{"compound": "W2Ru5Ni", "space_group": "Amm2, orthorhombic", "system": "+2% (001) biaxial strain", "method": "DFT (r2SCAN)", "average volume per atom [A^3/atom]": 14.0}
{"compound": "K3SeF", "space_group": "Pm-3m, cubic", "method": "PET-OMat-S (machine-learned potential)", "average volume per atom [A^3/atom]": 27.7}
{"compound": "CaRhIn", "space_group": "Pnma, orthorhombic", "method": "hybrid DFT (HSE06)", "average volume per atom [A^3/atom]": 21.9}
{"compound": "MoNi4Pd2Zn", "space_group": "P-4m2", "method": "DFT (r2SCAN)", "average volume per atom [A^3/atom]": 12.5}
{"compound": "In5Ga3Te4Se4", "space_group": "P3m1", "system": "-0.5% biaxial strain in the (0001) plane", "method": "rev-vdW-DF2", "average volume per atom [A^3/atom]": 30.8}
{"compound": "MgV5O12", "space_group": "C2, monoclinic", "system": "[100] axis strained uniaxially by +2%", "method": "hybrid DFT (HSE06)", "average volume per atom [A^3/atom]": 13.7}
{"compound": "antifluorite dirubidium oxide", "system": "under 2 GPa", "method": "MACE-MPA-0 (machine-learned potential)", "average volume per atom [A^3/atom]": 24.9, "experiment": "Rb2O (Fm-3m) at ambient pressure: volume = 25.52 Å³/atom (diffraction)"}
{"compound": "PbCd2Se2Te", "space_group": "P3m1, trigonal", "method": "PET-OMAD-S (machine-learned potential)", "average volume per atom [A^3/atom]": 25.7}
{"compound": "Ba2PdF6", "space_group": "I4/mmm, tetragonal", "method": "DFT-PBEsol", "average volume per atom [A^3/atom]": 15.7, "experiment": "Ba2PdF6 (Cmce): volume = 18.02 Å³/atom (diffraction)"}
{"compound": "CH4N2O", "space_group": "P21212", "system": "at 0.5 GPa", "method": "DFT (LDA)", "average volume per atom [A^3/atom]": 7.2}
{"compound": "Cd2TeSO8", "space_group": "P-4m2, tetragonal", "method": "DFT-PBEsol", "average volume per atom [A^3/atom]": 27.2}
{"compound": "Rb2K2ZnBi2", "space_group": "R-3m", "method": "rVV10", "average volume per atom [A^3/atom]": 46.0}
{"compound": "Bi2SbS4", "space_group": "Imma", "method": "DFT (r2SCAN)", "average volume per atom [A^3/atom]": 26.6}
{"compound": "Cu3Au-type TiIr3", "method": "DFT-PBEsol", "average volume per atom [A^3/atom]": 14.1, "experiment": "volume = 14.21 Å³/atom (diffraction)"}
{"compound": "Au8Ag3", "space_group": "C2/m, monoclinic", "system": "+1.5% (001) biaxial strain", "method": "EAM (force field)", "average volume per atom [A^3/atom]": 16.9}
{"compound": "RbZnP", "space_group": "P-6m2, hexagonal", "method": "r2SCAN0+SOC", "average volume per atom [A^3/atom]": 26.1}